wurtzite CdSe in P63mc
functional: PET-MAD-S 1.6 (machine-learned potential)
atomic volume: 28.8 Å³ per atom
measured: volume = 28.05 Å³/atom (diffraction)

CuPt-ordered InP₀.₅As₀.₅ in R3m, no. 160, -1% uniaxial strain along [0001]
functional: PBEsol
atomic volume: 26.6 Å³ per atom

Al₄SnO₈ in C2/m, no. 12, +1.5% biaxial strain in the (001) plane
functional: PBEsol
atomic volume: 10.8 Å³ per atom

anatase TiO₂ in I4₁/amd, no. 141
functional: PBE
atomic volume: 11.7 Å³ per atom
measured: volume = 11.35 Å³/atom (298 K, diffraction)

rock-salt LuS in Fm-3m
functional: PBE+D3(BJ)
atomic volume: 18.8 Å³ per atom
measured: volume = 18.85 Å³/atom (diffraction)

NaCoZr₂H₁₁ in C2/m, no. 12
functional: PBE
atomic volume: 9.0 Å³ per atom

RhCo in R-3m
functional: r2SCAN
atomic volume: 12.6 Å³ per atom

ordered SnS₁.₅Se₀.₅ in Imm2, no. 44
functional: MACE-MPA-0 (machine-learned potential)
atomic volume: 24.9 Å³ per atom